DFT results

In experiments on ZnS (F-43m), the static permittivity is 8.9 (300 K, oscillator fit to infrared reflectivity). sphalerite (ZnS) was studied in r²SCAN, where its static dielectric constant equals 9.

InAlGa₄N₆ (space group Cm, #8) was studied in GGA-PBEsol, where its static dielectric constant equals 11.

Sr₂CaAsBr₃ (space group P4/mmm, #123) was studied in GGA-PBEsol (remark: doubtful), where its static dielectric constant equals 12.

Within PBE+D3(BJ), CaPb₃I₈ (space group P-3m1, #164) is found to have a static dielectric constant of 13.

Within GGA-PBE, Zn₂SeS (space group P-4m2, #115) is found to have a static dielectric constant of 10.

Within GGA-PBEsol, Cs₂SnBrCl₅ (space group I4mm, #107) is found to have a static dielectric constant of 6.

InAl₂P₃ (space group I-4m2, #119) was studied in GGA-PBEsol, where its static dielectric constant equals 12.

Within PBE+D3(BJ), HfZr3P4I4 (space group P3m1) is found to have a static dielectric constant of 19.

SnGeSi₂O₈ (space group Cmm2, #35) was studied in GGA-PBEsol, where its static dielectric constant equals 14.

Within GGA-PBEsol, CaCdC₂O₆ (space group R-3, #148) is found to have a static dielectric constant of 9.

Within GGA-PBEsol, AgCu₃O₂ (space group R-3m, #166) (remark: doubtful) is found to have a static dielectric constant of 11.

ScGaYAlN₄ (space group Pm, #6) was studied in r²SCAN, where its static dielectric constant equals 12.

Experiment gives ScYO3 (amorphous) a static permittivity of 17 (film). Within GGA-PBEsol, ScYO₃ (space group Cm, #8) is found to have a static dielectric constant of 36.

AlTaO₄ (space group I4₁md, #109) was studied in GGA-PBEsol, where its static dielectric constant equals 30.

Within GGA-PBEsol, ZrTiSi₂N₄O₂ (space group P1, #1) is found to have a static dielectric constant of 10.

Within GGA-PBEsol, Mg₂CdZnS₃O (space group Pm, #6) (remark: doubtful) is found to have a static dielectric constant of 9.

Within GGA-PBE, Ga₃PN₂ (space group Cmc2₁, #36) is found to have a static dielectric constant of 13.

Within r²SCAN, TiPtSi (space group F-43m, #216) (remark: doubtful) is found to have a static dielectric constant of 22.

In the lab, MgGeO3 (Pbca) shows a static permittivity of 6.8 (polycrystal, microwave dielectric measurement). MgGeO₃ (space group R32, #155) was studied in GGA-PBE, where its static dielectric constant equals 12.

Within GGA-PBEsol, SnSiS₂Se₂ (space group C2, #5) is found to have a static dielectric constant of 10.

Within GGA-PBEsol, BPS₃O (space group P1, #1) is found to have a static dielectric constant of 8.

Mg₃ZnO₄ (space group Pm-3m, #221) was studied in GGA-PBEsol, where its static dielectric constant equals 13.

Within GGA-PBE, In₃Al₃SbP₂As₃ (space group P31m, #157) (remark: doubtful) is found to have a static dielectric constant of 14.

LiCa₄B₃N₆ (space group Im-3m, #229) was studied in r²SCAN, where its static dielectric constant equals 14.